Simulation summary

In experiments on NbC (Fm-3m), the volume is 11.16 Å³/atom (diffraction). According to r2SCAN meta-GGA, rock-salt NbC (Fm-3m) has a volume of 11.4 Å³/atom.
At the PET-MAD-S 1.6 (machine-learned potential) level, In3GaSb4 (indium gallium antimonide) (R3m) ([0001] axis strained by +2.25%, remaining dimensions unchanged) shows an energy relative to the unstrained cell of 4.291 meV/atom and a uniaxial stress, positive in tension of 1.825 GPa.
Measurements on Ni0.75Pd0.25 (alloy, Fm-3m) at ambient pressure find a saturation moment per atom of 0.59 μB. According to DFT (PBE), Ni3Pd intermetallic (Fm-3m) (pressure: 2.5 GPa) has a net magnetic moment of 0.52 μB/atom.
Measurements on LiTaO3 (R3c) find a band gap of 4.53 eV (powder, diffuse reflectance). According to DFT (PBE), LiTaO3 (lithium tantalum oxide) (Cmcm) has a calculated band gap of 3.76 eV.
According to MACE-MPA-0 (machine-learned potential), V3Mn3Sn2 intermetallic (Pm) (ε_[010] = -1%, uniaxial) has an energy relative to the unstrained cell of 0.702 meV/atom and a uniaxial stress, positive in tension of -1.526 GPa.
According to r2SCAN meta-GGA, Se1 Te1 Zn2 (Pm) (-1.5% (001) biaxial strain) has a lattice constant a of 7.096 Å, a lattice constant b of 4.111 Å, a lattice constant c of 10.28 Å, a density of 5.606 g/cm³, a mean distance to the nearest neighbour of 2.487 Å and a shortest distance from Te to its first shell of neighbours of 2.591 Å.
According to DFT-LDA, Zr5Te2Se2 (C2/m) has a shortest distance from Se to its first shell of neighbours of 2.709 Å and a longest distance from Se to its first shell of neighbours of 2.832 Å.
When FeBiO3 (R3c) is measured, the volume is 12.47 Å³/atom (295 K, diffraction). According to DFT-LDA, FeBiO3 (iron bismuth oxide) (Pm-3m) (remark: doubtful) has a volume of 10.8 Å³/atom.
According to DFT (PBEsol), TiCo2Al2 intermetallic (I4mm) (ε_[100] = +1%, uniaxial) has a volume of 12.5 Å³/atom.
In the lab, unstrained MgTe2 (Pa-3) shows a volume of 28.89 Å³/atom (diffraction). At the PET-OMat-S+D3(BJ) (machine-learned potential) level, pyrite-type MgTe2 (+0.75% (111) biaxial strain) shows a volume of 28.6 Å³/atom.
According to DFT (PBEsol), Fe3Ni3O8 (iron nickel oxide) (Imm2) (remark: doubtful) has a formation energy of -1.11 eV/atom.
At the DFT (PBE) level, RhAl3 (P4/mmm) (remark: without LO-TO splitting) shows a highest zone-center phonon frequency of 301 cm-1.
At the GW (G₀W₀@PBE) level, GeH (P-3m1) shows a calculated band gap of 1.97 eV.
At the r2SCAN+rVV10 level, Cu1 Ge2 O5 Sn1 (P3m1) (+1.5% (0001) biaxial strain) shows a calculated band gap of 0.00 eV.
At the r2SCAN meta-GGA level, KLiNb2O6 (potassium lithium niobium oxide) (R3m) (-1.6% (0001) biaxial strain) (remark: doubtful) shows a hole mass (harmonic mean over directions) of 2.018 m_e.
At the DFT-LDA level, Mo3VTe8 (molybdenum vanadium telluride) (P-6m2) (-1.5% (0001) biaxial strain) shows a net magnetic moment of 0.06 μB/atom.
According to mBJ, ZrI4 (zirconium iodide) (P-43m) (+1% (001) biaxial strain) has a calculated smallest direct gap of 2.945 eV.
According to PBE0@PBE, a two-dimensional (2D) nanosheet of Pt1 S3 Se1 Sn1 (+6% uniaxial strain along the shortest lattice vector) (remark: doubtful) has an electron affinity of 4.62 eV.
At the DFT-LDA level, BiScO3 (bismuth scandium oxide) (P4mm) (pressure: 4 GPa) shows a calculated smallest direct gap of 1.943 eV.
Measurements on ZnO (P63mc) find a volume of 11.90 Å³/atom (293 K, diffraction). According to DFT-LDA, B3 ZnO has a volume of 11.4 Å³/atom.
According to DFT (PBE), alpha-quartz SiO2 ([1-100] axis strained by +3%, remaining dimensions unchanged) has a mean distance to the nearest neighbour of 1.626 Å, a shortest distance from Si to its first shell of neighbours of 1.624 Å and a longest distance from Si to its first shell of neighbours of 1.631 Å.
At the PBE+D3(BJ) level, Nb1 S3 Se1 Sn1 (P3m1) shows a density of 5.148 g/cm³, a mean distance to the nearest neighbour of 2.560 Å, a lattice constant a of 3.479 Å, a lattice constant c of 11.90 Å and a mean distance from the Nb site to its 6 nearest neighbours of 2.557 Å.
According to DFT (PBE), MgCd2S3 (magnesium cadmium sulfide) (P6_3mc) (pressure: 3 GPa) has a volume of 23.9 Å³/atom.
According to HSE06 hybrid DFT, Ti2WVO8 (Cmmm) (remark: not the ground state) has a largest spin moment on one atom of 2.028 μB.
At the DFT-LDA level, CaCdF4 (calcium cadmium fluoride) (R-3m) (+1.5% (10-10) biaxial strain) shows a mean electron effective mass of 0.54 m_e.
According to PBE+D3(BJ), HgGaSeTe (P-6m2) (on the lattice of InGaSeTe) has a density of states within about 0.2 eV of the Fermi level of 0.533 states/eV per atom.
At the PET-OMat-S (machine-learned potential) level, Co3 S1 Se1 Sn2 (R3m) (remark: without LO-TO splitting) shows a highest zone-center phonon frequency of 414 cm-1.
At the r2SCAN meta-GGA level, Nb2Ru4CuAl3 intermetallic (Amm2) (-0.8% (010) biaxial strain) shows a lattice constant a of 3.064 Å, a lattice constant b of 4.303 Å, a lattice constant c of 21.52 Å, a density of 8.600 g/cm³, a mean distance to the nearest neighbour of 2.578 Å and a shortest distance from Ru to its first shell of neighbours of 2.552 Å.
At the SevenNet-0 (machine-learned potential) level, Cs2ThF6 (cesium thorium fluoride) (P-62m) shows a formation energy of -3.56 eV/atom.
According to GLLB-SC, Sr2HfTiO6 (P4/mmm) (-0.5% uniaxial strain along [100]) has a mean electron effective mass of 0.90 m_e.
At the r2SCAN meta-GGA level, VNbO4 (P21) shows a mean electron effective mass of 2.34 m_e.
At the r2SCAN meta-GGA level, Ba2SnTiO6 (barium tin titanium oxide) (Amm2) shows a calculated band gap of 2.79 eV.